| Formula | Symmetry | System | Method | Remark | Result | lab value |
|---|---|---|---|---|---|---|
| lead tetrachloride (PbCl4) | #15 | pressurized to 1.5 GPa | r²SCAN+D3(BJ) | - | average volume per atom 27.0 Å3/atom | PbCl4 (C2/c) at ambient pressure: volume = 30.40 Å³/atom (150 K, diffraction) |
| wurtzite SiGe | - | pressurized to 2 GPa | DFT (r2SCAN) | - | min. optical phonon freq. at Γ (imag. as negative) 74.91 cm⁻¹ | - |
| Cr2InB2 | #65 | uniaxially strained by +1.5% along [010] | DFT (PBEsol) | without LO-TO splitting | ω_max(Γ) 910 cm⁻¹ | - |
| rock-salt SrO | Fm-3m | +2.25% uniaxial strain along [001] | DFT-LDA | - | average volume per atom 16.4 Å3/atom | unstrained SrO (Fm-3m): volume = 17.19 Å³/atom (298 K, diffraction) |
| Ca4SeTe3 | #65 | - | TPSSh | - | calculated smallest direct gap 2.196 eV | - |
| Zr2TiNb6 | Fmmm | at 6 GPa | r²SCAN+D3(BJ) | - | average volume per atom 17.9 Å3/atom | - |
| YRhH6 | #166 | - | GAM | - | enthalpy of formation -0.11 eV atom⁻¹ | - |
| baddeleyite-type TiO2 | P21/c | -1.5% biaxial strain in the (001) plane | DFT (r2SCAN) | - | strain energy Es 5.971 meV atom⁻¹; average in-plane stress (tensile positive) -6.748 GPa | - |